Calculated properties

compound; measured; theory; K_0 [GPa]
rock salt lead telluride; bulk modulus 45.6 GPa (rock salt, 0 K, ultrasonic wave velocity in single crystal); MS2; 45